Simulation summary

Experiment gives HfSe2 (P-3m1) a smallest direct gap of 2.02 eV (1T, reflectivity). HSE06 hybrid DFT gives CdI2-type HfSe2 a calculated smallest direct gap of 2.189 eV.